How well do first-principles methods describe C8H4Cl2N2 (C2/c)?

Volume
- calculated, r2SCAN+D3(BJ): 11.96 Å³/atom
- calculated, rVV10: 11.86 Å³/atom
- calculated, r2SCAN+rVV10: 11.76 Å³/atom
- calculated, r2SCAN+D3(BJ)-ATM: 12.1 Å³/atom
- calculated, PET-MAD-S 1.6+D3(BJ) (machine-learned potential): 12.02 Å³/atom
- measured: 12.25 Å³/atom (120 K, diffraction)